compound & space group & system & functional & remark & result & experiment \\
\hline
ZnAgAsO4 & I-4 & - & DFT-PBEsol & - & calculated direct gap E_g,dir 1.331 eV & - \\
PtSnS2Te2 & P3m1 & (0001) plane strained biaxially by +1% & DFT (LDA) & - & density of states within about 0.2 eV of the Fermi energy 0.312 states/eV per atom & - \\
BiAgOTe & P4/nmm & - & DFT-PBEsol & - & density of states within about 0.2 eV of the Fermi energy 0.053 states/eV per atom & - \\
IrRuGe2 & P4/mmm & same cell size and shape as RuNiGe2 & DFT-HSE06 & - & calculated band gap 0.00 eV & - \\
montroydite (mercuric oxide) & Pnma & - & HSE06+D3 & without LO-TO splitting & highest phonon wavenumber at q = 0 (without LO–TO splitting) 620 cm⁻¹ & - \\
orthorhombic perovskite strontium zirconate & Pnma & - & DFT-HSE06 & - & calculated direct gap E_g,dir 5.361 eV & - \\
ordered Ta0.5Nb0.5W3 & Cmmm & - & DFT-PBEsol & - & electrical resistivity at 300 K 4.3 μΩ·cm & - \\
titanium dioxide (TiO2) & I4/m & same cell size and shape as GeO2 & GW (G0W0@r²SCAN) & - & calculated direct gap E_g,dir 4.713 eV & unstrained TiO2 (anatase, I41/amd): smallest direct gap 3.5 eV \\
potassium hydrosulfide (KHS) & P21/m & - & HSEsol & - & atomic volume 22.4 Å³/atom & - \\
AuCaO2 & C2/m & - & DFT-r2SCAN & - & E_f -1.71 eV atom⁻¹ & - \\
ordered LiZnP0.5Sb0.5 & R3m & - & DFT-r2SCAN & - & c13 26.26 GPa; c33 124.0 GPa; c44 38.64 GPa; ν_H 0.223; aggregate compressional wave velocity V_P 4.882 km/s; speed of sound (shear waves, polycrystal) 2.914 km/s & - \\
orthorhombic platinum monogermanide & - & (001) plane strained biaxially by -1.5% & PET-OMat-S (machine-learned potential) & - & lowest optical phonon frequency at Γ (imaginary shown as negative) 38.34 cm⁻¹ & - \\
GeSi5 & P2/m & - & DFT-r2SCAN & - & arithmetic mean of the Voigt and Reuss shear moduli 67.61 GPa; Hill Young's modulus E_H 163.4 GPa; ν_H 0.209; hardness (Vickers, empirical estimate) 10.21 GPa; aggregate compressional wave velocity V_P 7.992 km/s & - \\
SnSeTe & P-3m1 & (0001) plane strained biaxially by +1.5% & DFT (LDA) & doubtful & density of states within about 0.2 eV of the Fermi energy 0.553 states/eV per atom & - \\
In3Co4Ge & Pmmm & - & DFT-r2SCAN & - & E_f 0.15 eV atom⁻¹ & - \\
ordered In0.25Ga0.25Al0.5N & I-42m & (001) plane strained biaxially by -1.2% & DFT-r2SCAN & - & lowest optical phonon frequency at Γ (imaginary shown as negative) 182.6 cm⁻¹ & - \\
NbBiBa2O6 & R-3 & biaxially strained by +2% in the (0001) plane, cell otherwise fixed & HISS & - & calculated band gap 3.76 eV & NbBiBa2O6 (double perovskite, R-3): band gap 2.8 eV (film, 300 K, UV-vis-NIR absorption) \\
VTe2 & R3m & - & HSE06+D3(BJ) & without LO-TO splitting & highest phonon wavenumber at q = 0 (without LO–TO splitting) 327 cm⁻¹ & - \\
Ta4CN & P-3m1 & - & SevenNet-l3i5 (machine-learned potential) & - & lowest optical phonon frequency at Γ (imaginary shown as negative) 56.59 cm⁻¹ & - \\
PGaSO6 & P312 & - & DFT-PBEsol & - & harmonic average of the effective mass of holes over crystal directions 0.477 mₑ & - \\
cadmium indium sulfide (CdIn2S4) & I-4 & - & HSE06@PBE & - & calculated direct gap E_g,dir 2.414 eV & CdIn2S4 (Fd-3m): smallest direct gap 2.47 eV (300 K, photovoltaic effect) \\
Ac4N2S3 & C2/m & - & DFT-PBEsol & - & θ_D from elastic constants 220.1 K; harmonic average of the effective mass of holes over crystal directions 1.258 mₑ & - \\
BiCdRbF6 & P312 & - & DFT-r2SCAN & - & crystal density 4.657 g/cm³; average nearest-neighbour interatomic distance 2.314 Å; a 6.134 Å; average Cd-site bond length (6 nearest neighbors) 2.243 Å & - \\
IrCaGe2 & R-3m & - & MACE-MPA-0 (machine-learned potential) & without LO-TO splitting & highest phonon wavenumber at q = 0 (without LO–TO splitting) 181 cm⁻¹ & - \\